Calculated properties

## LiGe₂C₄ in Amm2
PET-OMAD-S (machine-learned potential) results
remark: doubtful: it relaxed to a cell whose proportions differ from the given one's by over 8%
average volume per atom: 11.6 A^3/atom

## SnBi₂CaO₆ in R-3
SevenNet-l3i5 (machine-learned potential) results
average volume per atom: 15.6 A^3/atom

## Zr₃Ge₂O₁₀ in I4/mmm, 1.5 GPa
PET-OMat-S (machine-learned potential) results
average volume per atom: 10.5 A^3/atom

## BST50 in I4mm
MACE-MPA-0 (machine-learned potential) results
average volume per atom: 12.9 A^3/atom

## In₆P₅As in Cm, uniaxial [001] strain of +1%
GFN1-xTB (tight binding) results
average volume per atom: 26.9 A^3/atom

## InCuAg in Cm, under biaxial strain of +2% in the (001) plane
DFT (PBEsol) results
average volume per atom: 16.5 A^3/atom

## cobalt monosilicide in P6₃/mmc, starting prototype: wurtzite
r2SCAN meta-GGA results
average volume per atom: 14.5 A^3/atom

## Ga4TeSe2S in P3m1
SevenNet-0+D3(BJ) (machine-learned potential) results
average volume per atom: 25.0 A^3/atom

## RbPbI2Br in P4/mmm
PET-OMat-S (machine-learned potential) results
average volume per atom: 48.7 A^3/atom

## Zn₃YPAs₂ in P-6m2, under biaxial strain of +2.25% in the (11-20) plane
PET-OMAD-S (machine-learned potential) results
average volume per atom: 26.0 A^3/atom

## Ga2NSb in P-4m2
r2SCAN meta-GGA results
average volume per atom: 18.9 A^3/atom

## TiSi₂O₆ in C222, uniaxial [010] strain of -1.6%
r2SCAN meta-GGA results
average volume per atom: 15.5 A^3/atom

## CdI2-type tin diselenide
DFT-LDA results
average volume per atom: 24.4 A^3/atom
experimental value: volume = 25.74 Å³/atom (diffraction)

## Bi₄AuSn₄Cu in C2, under biaxial strain of +0.8% in the (001) plane
DFT (PBE) results
average volume per atom: 28.2 A^3/atom

## GeSi₂C₂Sn in Cm, uniaxial [010] strain of +1%
PET-OMAD-S (machine-learned potential) results
average volume per atom: 15.1 A^3/atom

## Ni₃Ag₂SbO₈ in R-3m
DFT (PBEsol) results
average volume per atom: 11.3 A^3/atom

## NiPt₂Pd₃Si₃ in Pm
r2SCAN meta-GGA results
average volume per atom: 13.8 A^3/atom

## AlSc2N3 in Immm, -0.5% uniaxial strain along [001]
PET-MAD-S 1.6 (machine-learned potential) results
average volume per atom: 10.3 A^3/atom

## Mn2SnS4 in Cmmm, -1.2% biaxial strain in the (001) plane
PET-OMat-S (machine-learned potential) results
average volume per atom: 19.8 A^3/atom

## KH2PO3S in Cm
SevenNet-l3i5+D3(BJ) (machine-learned potential) results
average volume per atom: 14.2 A^3/atom
experimental value: volume = 14.40 Å³/atom (293 K, diffraction)

## MoW₂Nb in Imm2
PET-OMAD-S (machine-learned potential) results
average volume per atom: 16.0 A^3/atom

## rhombohedral BiFeO3 in R3c, +2% biaxial strain in the (0001) plane
DFT (PBE) results
average volume per atom: 13.1 A^3/atom
experimental value: unstrained BiFeO3 (R3c): volume = 12.48 Å³/atom (diffraction)

## In₃Ag₅Cu₂ in Pm, 3 GPa
DFT (PBE) results
average volume per atom: 18.4 A^3/atom

## Al₂ScGa₃N₆ in P31m
PET-MAD-S 1.6 (machine-learned potential) results
average volume per atom: 11.5 A^3/atom